SnZnBr6 [#148] by PET-MAD-S 1.6 (machine-learned potential) => lowest Γ-point phonon frequency excluding acoustic modes (imaginary reported as negative) 33.23 cm⁻¹
RbCO [I4/mmm] by MACE-MPA-0 (machine-learned potential) => lowest Γ-point phonon frequency excluding acoustic modes (imaginary reported as negative) -183.6 cm⁻¹
C32H34N2O2S2 [#2], at 3 GPa by rVV10 => lowest Γ-point phonon frequency excluding acoustic modes (imaginary reported as negative) 50.65 cm⁻¹
TaBiCa2O6 [#225] by MACE-MPA-0 (machine-learned potential) => lowest Γ-point phonon frequency excluding acoustic modes (imaginary reported as negative) -249.8 cm⁻¹
Al3Cu2Ag [#164] by MACE-MPA-0 (machine-learned potential) => lowest Γ-point phonon frequency excluding acoustic modes (imaginary reported as negative) 44.47 cm⁻¹
Fe8Li3ZnGe4 [I4/mmm] by PBEsol => lowest Γ-point phonon frequency excluding acoustic modes (imaginary reported as negative) -54.83 cm⁻¹
Mg4PbP2Bi2 [#123] by PET-OMat-S (machine-learned potential) => lowest Γ-point phonon frequency excluding acoustic modes (imaginary reported as negative) -58.30 cm⁻¹
MnNa2S2 [#72] by PET-OMat-S (machine-learned potential) (remark: not the ground state) => lowest Γ-point phonon frequency excluding acoustic modes (imaginary reported as negative) 55.16 cm⁻¹
ZrTi2Ta6 [C2/m] by PET-OMat-S (machine-learned potential) => lowest Γ-point phonon frequency excluding acoustic modes (imaginary reported as negative) 46.59 cm⁻¹
Co6FeNi [#65] by PET-OMat-S (machine-learned potential) => lowest Γ-point phonon frequency excluding acoustic modes (imaginary reported as negative) 123.2 cm⁻¹
GaFeMoC [#164] by PBEsol => lowest Γ-point phonon frequency excluding acoustic modes (imaginary reported as negative) 77.89 cm⁻¹
PtFeMnTi [#47] by PBEsol => lowest Γ-point phonon frequency excluding acoustic modes (imaginary reported as negative) 146.8 cm⁻¹
LaAuSbBi [Pmm2] by PET-OMAD-S (machine-learned potential) => lowest Γ-point phonon frequency excluding acoustic modes (imaginary reported as negative) 28.55 cm⁻¹
CoSr2H5 [#107] by LDA => lowest Γ-point phonon frequency excluding acoustic modes (imaginary reported as negative) 134.4 cm⁻¹
GaSnBi [I4mm] by PBEsol => lowest Γ-point phonon frequency excluding acoustic modes (imaginary reported as negative) 37.25 cm⁻¹
wurtzite AlP [#186] by PBEsol => lowest Γ-point phonon frequency excluding acoustic modes (imaginary reported as negative) 99.12 cm⁻¹, ε_∞ (isotropic average) 8.417, polarization-averaged long-wavelength refractive index 2.901, birefringence (n_e − n_o) 0.065 [observed: AlP (F-43m): electronic permittivity = 7.54; AlP (zincblende, F-43m): refractive index = 3 (298 K)]